Simulation summary

PtSbSe (space group No. 31) by PET-OMAD-S (machine-learned potential) → volume 22 Å³/atom
Pd2NiSi2 (space group No. 156) by GGA-PBEsol → volume 15 Å³/atom
Ru2Ir3Co (space group No. 38), +2% uniaxial strain along [100] by SevenNet-0 (machine-learned potential) → volume 14 Å³/atom
Gd3Ga5O12 (space group Ia-3d) by PET-OMat-S (machine-learned potential) → volume 12 Å³/atom; vs measured: volume 11.87 Å³/atom (diffraction)